* TiSnSe4 [C2/m]: r2SCAN+D3(BJ) average volume per atom 24 Å3/atom
* Co4 Mo1 Ta1 [No. 216]: r2SCAN (remark: doubtful: a missing or small moment may come from starting with too little spin, or none) average volume per atom 12 Å3/atom
* Ag1 Fe1 O4 [No. 82]: PBEsol average volume per atom 14 Å3/atom
* Al1 In1 Sb2 [No. 115], biaxially strained by -1.6% in the (001) plane: r2SCAN average volume per atom 32 Å3/atom
* Mo1 N2 Ti1 [No. 58]: PET-MAD-S 1.6 (machine-learned potential) average volume per atom 10 Å3/atom
* TiRh2 [Cmmm], -0.5% biaxial strain in the (001) plane: BLYP average volume per atom 15 Å3/atom
* Al6 O12 W1 [No. 148]: PBEsol average volume per atom 9 Å3/atom
* Pd1 V1 [No. 221]: LDA average volume per atom 14 Å3/atom
* palmierite-type Sr3V2O8: OFR2 average volume per atom 14 Å3/atom; vs experiment: volume 14.10 Å³/atom (diffraction)
* Sn2 V2 Y1 [No. 139]: r2SCAN average volume per atom 21 Å3/atom
* SrGaB2S5O [P1]: HSE06 average volume per atom 19 Å3/atom
* Mn1 O3 Pb2 [No. 71]: PBEsol (remark: not the ground state) average volume per atom 15 Å3/atom
* Ge1 Na1 Sb1 [No. 186], biaxially strained by +1% in the (0001) plane: PET-OMat-S (machine-learned potential) average volume per atom 29 Å3/atom
* Na2 Sn1 Sr1 Te4 [No. 121]: MS1 average volume per atom 33 Å3/atom
* Ga1 In4 P4 Sb1 [No. 44], under 3 GPa: PET-MAD-S 1.6 (machine-learned potential) average volume per atom 25 Å3/atom
* Cd1 Mg1 Zn2 [No. 139]: PET-MAD-S 1.6 (machine-learned potential) average volume per atom 18 Å3/atom